Hg2Pb3Se5 in R-3m
functional: DFT-PBEsol
E_form: -0.36 eV per atom

Zn5OTe4 in I-4
functional: SevenNet-0 (machine-learned potential)
E_form: -0.58 eV per atom

bismuth dioxide in C2/c, (100) biaxial strain, ε = -1.5%
functional: DFT-r2SCAN
remark: doubtful
hole effective mass (harmonic mean over directions): 2.107 m₀

NbSrPS2 in P4/mmm
functional: DFT-r2SCAN
E_form: -1.19 eV per atom

Hg3AuSr4 in Pmm2
functional: SevenNet-0 (machine-learned potential)
remark: without LO-TO splitting
maximum zone-center phonon frequency (no LO-TO splitting): 88 cm-1

LuAg5 in C2/m
functional: SevenNet-0 (machine-learned potential)
lowest zone-center optical phonon frequency (negative if imaginary): 65.67 cm-1

Al2In3As2Sb3 in Cm, (001) biaxial strain, ε = +2%
functional: DFT-r2SCAN
volume: 30.7 Å^3/atom

Al2NiIr2CrTi2 in P-4m2, using the Ti2CrIr2NiGa2 cell parameters
functional: DFT (LDA)
N(E) within ~0.2 eV of E_F: 0.573 states/eV per atom
degree of spin polarisation around E_F: -30.81 %
maximum local spin moment: 1.089 μ_B
MAE per atom (> 0 for easy axis): -0.056 meV per atom
E_MCA/V (easy axis positive): -0.683 MJ/m³
orbital magnetic moment of the most magnetic element: 0.031 μ_B

MnNaCs2H6 in P-3m1, 120-degree spiral spin configuration
functional: BLYP
maximum local spin moment: 2.035 μ_B
energy difference ΔE with respect to the FM-initialised solution: -0.537 meV per Mn atom

BeSe2 in Pnnm, at 6 GPa
functional: PET-MAD-S 1.6 (machine-learned potential)
volume: 16.5 Å^3/atom

C6H15Cl3CuN2O in Pna2_1, at 0.5 GPa
functional: rVV10
remark: without LO-TO splitting
maximum zone-center phonon frequency (no LO-TO splitting): 3235 cm-1

Ga3Rh3Fe3Ti2Hf in Imm2, using the HfTi2Fe3Co3Ga3 cell parameters
functional: DFT-r2SCAN
mean distance to the closest neighbouring atom: 2.494 Å
average distance from the Rh site to its 14 nearest neighbors: 2.691 Å

Al4Co3Rh in P4/mmm
functional: SOGGA
N(E) within ~0.2 eV of E_F: 0.486 states/eV per atom

Mn5Fe2Co3 in P4/mmm, +2% biaxial strain in the (100) plane, other dimensions held
functional: SevenNet-l3i5 (machine-learned potential)
strain energy per atom: 8.991 meV per atom
half-trace of the in-plane stress tensor (compression negative): 5.665 GPa

stannite HgCu2GeS4 in I-42m, (100) biaxial strain, ε = +2%
functional: HSE12+SOC
theoretical min. direct gap: 1.559 eV
strain energy per atom: 3.945 meV per atom
half-trace of the in-plane stress tensor (compression negative): 1.557 GPa
experimental value: unstrained HgCu2GeS4 (high-temperature orthorhombic, Pmn21): band gap = 1.6 eV

Mn4VFeTi2N2 in I4/mmm
functional: PET-OMat-S (machine-learned potential)
E_form: -0.41 eV per atom

InAl2GaAs2Bi2 in Cm
functional: SCAN+rVV10
volume: 28.1 Å^3/atom

C12H4Cl4S4 in P2_1/c, at 4 GPa
functional: r²SCAN+D3(BJ)
volume: 12.4 Å^3/atom
experimental value: C12H4Cl4S4 (P21/c) at ambient pressure: volume = 14.94 Å³/atom (123 K, diffraction)

AuLa5S8 in I-4
functional: DFT-r2SCAN
E_form: -2.18 eV per atom

plutonium(III) oxysulfide in P-3m1, [0001] axis strained uniaxially by +1.6%
functional: optPBE-vdW
volume: 17.6 Å^3/atom
experimental value: unstrained Pu2O2S (P-3m1): volume = 18.13 Å³/atom (diffraction)

Ta3Ni2Pt3Co in Imm2
functional: MACE-MPA-0 (machine-learned potential)
volume: 15.4 Å^3/atom

SrLaAgSe3 in C2/m, +1.5% biaxial strain in the (010) plane
functional: HSEsol
theoretical VBM–CBM gap: 1.64 eV

MnNi2Bi3S6 in C2/m
functional: DFT-PBEsol
volume: 19.9 Å^3/atom

α-cesium lead chloride, under biaxial strain of -3% in the (001) plane, other dimensions fixed
functional: DFT-PBEsol
mean distance to the closest neighbouring atom: 2.960 Å
minimum distance from Cs to its nearest neighbors: 3.844 Å
longest Cs–X distance (X = first-shell neighbor): 3.904 Å